Compound & Symmetry & System & Functional & Remark & Result & experimental value \\
\hline
Ta3W2Co & P4/mmm & - & DFT-PBEsol & without LO-TO splitting & highest phonon wavenumber at q = 0 (without LO–TO splitting) 216 cm^-1 & - \\
VPd$_{2}$Pt & P4/mmm, no. 123 & - & revTPSS & - & DOS within ~0.2 eV of E$_{F}$ 0.940 states/eV per atom; average Fermi velocity 2.549 10⁵ m/s; near-E$_{F}$ spin polarization 79.24 %; maximum atom-resolved spin moment 1.316 μ_B & - \\
InGa$_{2}$Al$_{3}$As$_{4}$Sb$_{2}$ & Cm, no. 8 & +3% uniaxial strain along [100] & PET-OMAD-S (machine-learned potential) & - & energy relative to the unstrained structure 5.529 meV/atom; uniaxial stress σ (positive in tension) 2.320 GPa & - \\
germanium(IV) sulfide & P4$_{1}$2$_{1}$2, no. 92 & - & DFT (r2SCAN) & without LO-TO splitting & highest phonon wavenumber at q = 0 (without LO–TO splitting) 432 cm^-1 & - \\
WTiSiN & Pmm2, no. 25 & - & AM05 & doubtful: it includes the strain energy of another functional's geometry & formation energy -0.52 eV per atom & - \\
Ag$_{2}$CdGeS$_{2}$Se$_{2}$ & Fmm2, no. 42 & - & MVS & doubtful & reciprocal of the direction-averaged inverse hole effective mass 0.833 m_e & - \\
KLiO & I4/mmm, no. 139 & - & hybrid DFT (HSE06) & - & formation energy -1.36 eV per atom & - \\
K2CaCdSb2 & P-4m2 & +1.2% uniaxial strain along [100] & hybrid DFT (HSE06) & - & theoretical E$_{gap}$ 1.25 eV & - \\
strontium orthoplumbate & P2$_{1}$/m, no. 11 & - & hybrid DFT (HSE06) & - & theoretical minimum direct band gap 3.078 eV & Sr2PbO4 (orthorhombic Pbam): band gap = 1.75 eV (powder, 300 K, UV-Vis diffuse reflectance) \\
ZrAs2O6F2 & P-3m1 & at 2 GPa & r²SCAN+D3(BJ) & doubtful: two programs disagree under rVV10 & softest optical mode frequency at q = 0 (negative if unstable) 25.39 cm^-1 & - \\
TlSbS3 & Cmc21 & - & vdW-DF3-opt2 & - & theoretical E$_{gap}$ 0.00 eV & - \\
InGaAsSb & Cc, no. 9 & - & DFT (LDA) & - & average volume per atom 27.6 Å³/atom & - \\
KMg$_{4}$Bi$_{3}$ & P4/mmm, no. 123 & - & DFT-PBEsol & - & softest optical mode frequency at q = 0 (negative if unstable) 39.11 cm^-1; mean κ$_{lat}$ (T = 300 K) 1.148 W m-1 K-1; 300 K lattice thermal conductivity (LTC) transverse to the c axis 1.552 W m-1 K-1; c-axis lattice thermal conductivity at room temperature 0.339 W m-1 K-1; average κ$_{L}$ at room temperature (isotopically pure) 1.180 W m-1 K-1 & - \\
Sr$_{4}$GeS$_{5}$ & I4, no. 79 & at 1 GPa & hybrid DFT (HSE06) & - & softest optical mode frequency at q = 0 (negative if unstable) -30.68 cm^-1 & - \\
ZnInAlSe3Te & P1 & - & DFT-PBEsol & doubtful & mean electronic dielectric constant ε$_{∞}$ 8.172; mean long-wavelength refractive index 2.859 & - \\
Rh$_{3}$PtGa$_{2}$ & P2/m, no. 10 & - & MACE-MPA-0 (machine-learned potential) & without LO-TO splitting & highest phonon wavenumber at q = 0 (without LO–TO splitting) 222 cm^-1 & - \\